Computed values

When rock-salt calcium telluride is calculated with r2SCAN+rVV10, the bulk elastic modulus is 42 GPa. Experimentally, CaTe (Fm-3m) has a bulk modulus of 41.8 GPa (high-pressure X-ray diffraction).